Calculated properties

## orthorhombic GdPt [#62]
r2SCAN, corrected for spin-orbit coupling results
energy of formation: -1.25 eV/atom
experiment: formation enthalpy -218.6 kJ/mol, or -1.133 eV/atom (powder, direct synthesis calorimetry)

## m-lithium zirconium oxide
MS2 results
energy of formation: -2.81 eV/atom
experiment: formation enthalpy -1757.3 kJ/mol (298 K)

## tetragonal Mg3N4SiSr [#88]
HSEsol results
energy of formation: -1.14 eV/atom

## NaH [Fm-3m]
AM05 results
energy of formation: -0.16 eV/atom
experiment: formation enthalpy -14 kcal/mol (rock-salt)